DFT results

Rh6GeAs3 [P-6m2] by PBEsol → mean atomic volume 16 Å^3/atom
manganese osmium silicide (Mn3Os4Si) [Im-3m] by r2SCAN → mean atomic volume 13 Å^3/atom
Y5Ni10Al2 [Imm2] by r2SCAN → mean atomic volume 16 Å^3/atom
Co3NiSi4 [P1] by r2SCAN → mean atomic volume 11 Å^3/atom
intermetallic Nd2Ni2In [Cmmm] by r2SCAN → mean atomic volume 22 Å^3/atom
Tl3VO4 [Imm2] by r2SCAN → mean atomic volume 20 Å^3/atom
lead oxide (Pb4O7) [P-1] by HSE06 → mean atomic volume 18 Å^3/atom
intermetallic Ta3Zn [Pm-3n] by r2SCAN → mean atomic volume 17 Å^3/atom
magnesium titanium nitride (Mg6Ti9N16) [R-3m] by r2SCAN → mean atomic volume 10 Å^3/atom
indium selenide (In2Se3) [Cm] by r2SCAN+rVV10 → mean atomic volume 27 Å^3/atom [observed: In2Se3 (R-3m): volume 27.85 Å³/atom (diffraction)]
LiNbO3-type ZnGeO3 by r2SCAN → mean atomic volume 9 Å^3/atom
Zn11Fe6Ti6O32 [R-3m] by r2SCAN+U → mean atomic volume 11 Å^3/atom
W6Re2PtC7 [P-3m1] by r2SCAN → mean atomic volume 11 Å^3/atom
RbSbTeSe [R3m] by r2SCAN+rVV10 → mean atomic volume 34 Å^3/atom
AgZnF7 [Imma] by r2SCAN+rVV10 → mean atomic volume 14 Å^3/atom
magnesium hafnium carbide (Mg2Hf2C) [P-3m1] by r2SCAN → mean atomic volume 19 Å^3/atom
Pt8Al [P-31m] by r2SCAN → mean atomic volume 15 Å^3/atom
HP2O3 [P-1], ISPIN = 1 by r2SCAN → mean atomic volume 17 Å^3/atom
zeta′-Ag2Ga by r2SCAN → mean atomic volume 17 Å^3/atom
thallium aluminum tungsten oxide (TlAlW2O8) [P-3m1] by r2SCAN+rVV10 → mean atomic volume 16 Å^3/atom
SrYMgTaO6 [P-1] by r2SCAN → mean atomic volume 12 Å^3/atom
cobalt palladium aluminum telluride (Co21PdAl17Te2) [R3m] by r2SCAN → mean atomic volume 12 Å^3/atom
intermetallic TaPd2 [Immm] by r2SCAN → mean atomic volume 16 Å^3/atom [observed: volume 15.36 Å³/atom (diffraction)]
half-Heusler TiFeSb by r2SCAN → mean atomic volume 18 Å^3/atom